1. orthorhombic PO₂ [Pnma]: r²SCAN+rVV10 calculated least direct gap 5.66 eV
2. trigonal gadolinium indium oxide (Gd₃In₅O₁₂) [P-3m1]: HSE06 calculated least direct gap 2.69 eV
3. orthorhombic lead copper oxide (PbCuO₂) [Imma]: HSE06 calculated least direct gap 2.60 eV, calculated band gap with spin-orbit coupling 2.04 eV
4. orthorhombic lithium copper oxide (Li₅CuO₃) [Cccm]: HSE06 calculated least direct gap 3.27 eV
5. tetragonal CuGa₂AsSe₂ [I-4m2]: HSE06 calculated least direct gap 0.89 eV
6. orthorhombic hafnium nitride (Hf₃N₄) [Cmcm]: r2SCAN calculated least direct gap 0.54 eV; vs measured: Hf3N4 (I-43d): band gap 2.05 eV (soft X-ray absorption and emission spectroscopy)
7. tetragonal calcium manganese technetium oxide (CaMnTc₂O₆) [P4₂/nmc]: r²SCAN+U calculated least direct gap 0.95 eV
8. β-BaCu₂S₂: HSE06 calculated least direct gap 1.44 eV; vs measured: BaCu2S2 (α, Pnma): band gap 2.3 eV
9. monoclinic lanthanum yttrium nickel sulfide (LaYNiS₅) [C2/m]: r²SCAN+rVV10 calculated least direct gap 0.19 eV
10. Bi4Se5 [P21/m]: r2SCAN calculated least direct gap 0.13 eV
11. cubic ordered Rb₀.₂₅K₀.₇₅Si [P-43n]: LAK calculated least direct gap 1.88 eV, calculated band gap with spin-orbit coupling 1.88 eV
12. monoclinic Cs₇KTl₄Mn₄Br₁₂Cl₁₂ [C2]: HSE06 calculated least direct gap 1.13 eV